## LuPb$_2$ in I4/mmm, No. 139
r2SCAN+SOC results
atomic volume: 28 Å³/atom
experiment: volume = 30.03 Å³/atom (diffraction)

## Sn2S3Te in Pmc21, sheet, 1 layer
r2SCAN+D3(BJ) results
formation energy from the elements: -0.4 eV per atom

## Zr$_2$AlN(11$\bar{2}$0) in R$\bar{3}$m, No. 166, d$_{slab}$ = 8.0 Å
HSE results
average DOS within approximately ±0.2 eV of the Fermi level: 0.429 states/eV per atom

## ordered Hf$_{3.5}$Ti$_{0.5}$Mo$_3$ in Pm, No. 6
HISS results
average DOS within approximately ±0.4 eV of the Fermi level: 0.744 states/eV per atom

## HfTa$_5$C$_6$ in P4/mmm, No. 123, neutral hafnium-on-tantalum antisite defect (site 2 of 3), 48-site supercell, all Δμ = 0 relative to the elemental phases
HSE results
remark: doubtful: it includes the strain energy of another functional's geometry
formation enthalpy: -0.8 eV

## Ba2AgZn4Al3 in P-4m2, Li substituting for Ag, 1 in 4
HSE results
substitution energy E$_{sub}$: 0.0 eV

## Al$_2$Ga$_2$N$_3$P in Pm, No. 6
GGA-PBEsol results
theoretical band-gap energy: 0.0 eV

## TaAlCo$_4$ in F$\bar{4}$3m, No. 216
RPA@r2SCAN results
formation energy from the elements: -0.2 eV per atom